With DFT-PBEsol, we obtain for VNa3Te4 (space group No. 215) an elastic constant C44 of 0.43 GPa and a Voigt-Reuss-Hill Poisson ratio ν_VRH of 0.388. Calculations on PbSO3 (space group P21/m) with TPSS yield a formation energy from the elements of -1.3 eV/atom. In the lab, PbSO3 (phase not stated) shows a formation enthalpy of -1.389 eV/atom (298 K). Calculations on Sn3As4 (space group No. 215) (at 2 GPa) with DFT (LDA) yield a CBM effective mass of 0.24 m_0. With DFT-PBEsol, we obtain for ordered In0.5Al0.5P (space group No. 156) a minimum optical phonon frequency ω_min at the Γ point (imaginary modes negative) of 44.37 cm-1, a direction-averaged optical dielectric constant of 9.424 and a long-wavelength index of refraction (isotropic average) of 3.070. As measured, In0.5Al0.5P (alloy, F-43m) has a refractive index of 2.9251 (film, at 1735.21 nm, spectroscopic ellipsometry at 1.735 µm). With AK13, we obtain for Ti2ZrBa3O9 (space group No. 38) (+0.5% biaxial strain in the (001) plane) a CBM effective mass of 0.95 m_0. Calculations on TaV2C2 (space group No. 15) with r2SCAN+D3(BJ)-ATM yield a formation energy from the elements of -0.6 eV/atom. Calculations on NiPt7 (space group No. 225) (-2% uniaxial strain along [111]) with HSEsol (remark: doubtful) yield a volume of 14 Å^3/atom. With DFT-r2SCAN, we obtain for CoAuMnGe (space group No. 216) a calculated band gap Eg of 0.0 eV. With PET-OMat-S (machine-learned potential), we obtain for HfRu6Ge4 (space group No. 187) a minimum optical phonon frequency ω_min at the Γ point (imaginary modes negative) of 49.59 cm-1. With TM, we obtain for Ir2NiSi2 (space group No. 164) a volume of 13 Å^3/atom. Calculations on Mg2SrSb2O8 (space group No. 147) with DFT-r2SCAN (remark: doubtful) yield a mh* (harmonic average over directions) of 6.297 m_0. With DFT-PBEsol, we obtain for Ni3Pt5Fe2 (space group No. 12) (+2% uniaxial strain along [010]) a mean density of states in a window of roughly ±0.2 eV centred on EF of 1.043 states/eV per atom, a degree of spin polarisation around EF of -37.79 %, a largest on-site spin moment of 2.944 Bohr magnetons, a strain energy per atom of 2.193 meV per atom and an axial stress under uniaxial loading (tensile positive) of 2.808 GPa.